Ge4SSe3 in Pm, -2.4% biaxial strain parallel to (001) by rev-vdW-DF2 → theoretical smallest direct gap 0.616 eV
Al2PAs in R3m, +1% uniaxial strain along [0001] by HSE06@PBE → theoretical smallest direct gap 2.990 eV
cubic BaSnO3 in Pm-3m by PBEsol0 → theoretical smallest direct gap 3.074 eV; vs observed: smallest direct gap = 3.57 eV (cubic perovskite, single crystal, 300 K, STEM-EELS)
Rb2Ni3S4 (rubidium nickel sulfide) in Fmmm by HSE → theoretical smallest direct gap 2.597 eV
NaI in Fm-3m, -1.5% uniaxial strain along [111] by GW (G₀W₀@LDA) → theoretical smallest direct gap 5.581 eV; vs observed: unstrained NaI (Fm-3m): band gap = 5.9 eV
NaNbO3 in R3m by GW (G₀W₀@LDA) → theoretical smallest direct gap 5.017 eV; vs observed: NaNbO3 (Pbcm): smallest direct gap = 4.45 eV (295 K, spectroscopic ellipsometry)
ZnSiN2 in P3m1 by GGA-PBE → theoretical smallest direct gap 0.773 eV
BiSbIBr5, sheet, +1.5% biaxial strain in its plane by HSE06@PBE → theoretical smallest direct gap 3.236 eV
MgZnO2 in Pmc21, +3% uniaxial strain along [100] by HSE → theoretical smallest direct gap 3.793 eV; vs observed: MgZnO2 (alloy, P63mc): band gap = 4.5 eV (film)
WMoO4 (tungsten molybdenum oxide) in P-6m2, +2% biaxial strain parallel to (0001), zero out-of-plane strain by GGA-PBEsol (remark: doubtful: the gap is so narrow that the bands may be crossed or inverted) → theoretical smallest direct gap 1.168 eV
zinc-blende SiC, under uniaxial strain of -1% in the [001] direction by HSE06@PBE → theoretical smallest direct gap 5.754 eV; vs observed: unstrained SiC (3C, F-43m): smallest direct gap = 6.0 eV (298 K)
In4SeS3 in P-3m1, -1% biaxial strain parallel to (0001) by DFT-LDA → theoretical smallest direct gap 0.745 eV
LiAgSe (lithium silver selenide) in P4/nmm, -1% biaxial strain parallel to (001) by PBE0 → theoretical smallest direct gap 2.618 eV
GaAlBN3 in P3m1, at p = 9 GPa by LAK → theoretical smallest direct gap 4.408 eV
In3GaP4 in Pmm2, +3% biaxial strain in the (001) plane by HSE06@PBE → theoretical smallest direct gap 1.209 eV; vs observed: In0.75Ga0.25P (P63mc): band gap = 1.6 eV (nanostructure, 10 K, photoluminescence assigned to band-to-band emission)
HgZnSSe in P3m1 by LAK → theoretical smallest direct gap 0.385 eV
Ba3AlAs3 (barium aluminum arsenide) in Cmce, shear strain of +1.5% between the [010] and [001] directions by HSE06@PBE → theoretical smallest direct gap 1.301 eV
GaAlN2 in R3m, +1% biaxial strain in the (0001) plane by HSE06@PBE → theoretical smallest direct gap 3.699 eV
Hf2ZrS2Se4, atomically thin sheet, -1% in-plane biaxial strain by GGA-PBEsol → theoretical smallest direct gap 0.464 eV
Ga2AlBAs4 in Pm, under uniaxial strain of +1.5% in the [100] direction by PBEsol0 → theoretical smallest direct gap 1.967 eV
WMo3S8 (tungsten molybdenum sulfide) in Pmm2 by HSE06@PBE → theoretical smallest direct gap 2.010 eV
Ge3Si3N8 in P-6, at 10 GPa by HSEsol → theoretical smallest direct gap 4.851 eV
hexagonal InN by HSE → theoretical smallest direct gap 0.385 eV; vs observed: band gap = 0.7 eV (approximate)
ScGaN2 (scandium gallium nitride) in P3m1, constrained to the ScInN2 lattice by HSE → theoretical smallest direct gap 2.262 eV